Calculated properties

Formula  Symmetry  Case  Theory  Remark  Result  experiment
tetragonal ordered Zr0.5Ti0.5O2  I-4m2, tetragonal  point defect Bi_Ti, -1% (001) epitaxial strain, dopant fraction 1/5  LAK  -  calculated widest gap near the Fermi level 1.433 eV; calculated gap between filled and empty levels 0.536 eV  undoped Zr0.5Ti0.5O2 (alloy, Pbcn): band gap 3.65 eV (diffuse reflectance at room temperature)
(110) zinc-blende Si0.5Ge0.5 surface  F-43m, cubic  H-terminated 11.7 Å slab  rSCAN  -  electron affinity 3.46 eV  -
triclinic CoNiSi4  P-1, triclinic  neutral point defect V_Ni, 36 atoms per supercell  PBE  -  density of states within about 0.4 eV of the Fermi level 0.208 states/eV per atom  -
(100) orthorhombic Co3Pd surface  Imm2, orthorhombic  t_film = 5.1 Å  PBE  -  magnetic moment 1.47 μB per atom  -
hexagonal Pd2Ge  P-62m  -  LDA  -  formation energy -0.58 eV per atom  -
hexagonal VNbC2  P-6m2, hexagonal  -  PBE  -  density of states within about 0.2 eV of the Fermi level 0.724 states/eV per atom; mean Fermi velocity 3.096 10⁵ m/s; spin polarisation near the Fermi level 3.52 %; largest spin moment on one atom 0.654 μB  -
(11-20) PtCoO2 delafossite surface  -  t_film = 4.2 Å  PBEsol  -  surface energy 1.96 J/m²  -
(0001) hexagonal La2O3 surface  -  t_film = 6.0 Å  r2SCAN  -  calculated band gap 4.46 eV  bulk La2O3 (P-3m1): band gap 5.4 eV (single crystal, optical absorption edge)
GaP  -  neutral point defect P_i, 32 atoms per supercell  r2SCAN  -  calculated widest gap near the Fermi level 1.047 eV; calculated gap between filled and empty levels 0.000 eV  undoped GaP (F-43m): band gap 2.2 eV (surface-barrier photoresponse)
InAlP2  P3m1  -  PBEsol  -  volume 22.8 Å³ per atom  -
tetragonal PbSn4SeTe4  I4/mmm, tetragonal  -  PBE  -  shear modulus (Hill average) 27.42 GPa; Young's modulus (Hill average) 68.25 GPa; elastic constant C11 78.24 GPa; elastic constant C12 47.93 GPa; elastic constant C13 7.52 GPa  -
monoclinic BiInS3  P21/m, monoclinic  -  optB88-vdW  -  calculated band gap 1.23 eV  BiInS3 (Pnma): band gap 1.3 eV (film, 500 nm, optical absorption)
diamond cubic Si  Fd-3m  (111) surface, 9.5 Å film, hydrogen-capped  PBE  -  electron affinity 3.69 eV  -
trigonal TiCrSe2  P-3m1, trigonal  -  PBE  -  formation energy -0.70 eV per atom  -
(001) rock-salt SnC surface  -  t_film = 11.9 Å  PBE+SOC  doubtful  density of states within about 0.2 eV of the Fermi level 0.374 states/eV per atom  -
(001) cubic CdO surface  Fm-3m, cubic  t_film = 4.7 Å  LDA  -  density of states within about 0.2 eV of the Fermi level 0.132 states/eV per atom  -
orthorhombic TiCo2NiSi2  Pmc21, orthorhombic  point defect Al_Si (next to 5 Co, 3 Ni, 2 Si and 2 Ti), with 25% aluminum  WC  -  density of states within about 0.4 eV of the Fermi level 0.667 states/eV per atom  -
trigonal In3NAsSb  P3m1, trigonal  neutral point defect V_In (next to 1 As and 3 Sb), 24-atom supercell, referenced to the pure elements  r2SCAN  doubtful: it includes the strain energy of another functional's geometry  formation energy 1.60 eV  -
HfSnO4  Pmn21  Bi substituting for Sn, 1 in 4  r2SCAN  doubtful: it includes the strain energy of another functional's geometry  substitution energy 3.27 eV  -
Hg2SSe  P3m1  (11-20) surface, 8.7 Å film  PBEsol  doubtful: it includes the strain energy of another functional's geometry  surface energy 0.16 J/m²  -
monoclinic Nb3WS5Te3  Cm, monoclinic  -  PBE+D3(BJ)  -  calculated band gap 0.00 eV  -
(100) monoclinic Nb2Mo3 surface  C2/m, monoclinic  t_film = 6.5 Å  rev-vdW-DF2  -  work function 3.81 eV  -
Zn4S2SeTe  Cm  (010) surface, 10.1 Å film  PBE  -  mean distance to the nearest neighbour 2.376 Å; distance between the film's outermost nuclei 8.908 Å; shortest distance between two atoms 2.275 Å  -
zinc-blende GaSb  F-43m  (110) surface, 17.1 Å film  PBEsol  -  electron affinity 4.01 eV  electron affinity 4.06 eV (single crystal, (110) face, photoelectric threshold minus gap)
tetragonal Lu2Pd2In  P4/mbm, tetragonal  -  PET-OMat-S (machine-learned potential)  -  volume 21.2 Å³ per atom  -
(100) monoclinic MgGeO3 surface  C2/m, monoclinic  t_film = 18.5 Å  rigid-ion Morse (force field)  -  surface energy 0.71 J/m²  -
(010) orthorhombic TiSiO4 surface  Cmmm, orthorhombic  t_film = 9.4 Å  PBEsol  -  electron affinity 6.80 eV  -
Ge3Si3C2  P3m1  Sn substituting for Ge (next to 1 Ge and 3 Si), 1 in 12  r2SCAN  -  substitution energy 1.44 eV  -
orthorhombic ordered In0.6Al0.4P  Imm2, orthorhombic  -  PBE+D3  -  calculated widest gap near the Fermi level 1.315 eV; calculated gap between filled and empty levels 1.315 eV  In0.6Al0.4P (alloy, P63mc): band gap 2.23 eV (nanostructure, 300 K, photoluminescence)
CoAl  -  (110) film, about 8 Å thick, with Pt for the outermost Al  PBE  -  magnetic moment 0.80 μB per atom  -
zinc-blende AlP  F-43m, cubic  point defect Se_P, 1 of 27 replaced  PBE  -  lattice constant a 5.515 Å; mean distance from the doped site to its 4 nearest neighbours 2.541 Å; change in volume per atom 0.161 %  -
rhombohedral In2O3  -  -  PBE  -  bulk modulus 150 GPa  bulk modulus 215.1 GPa (hexagonal)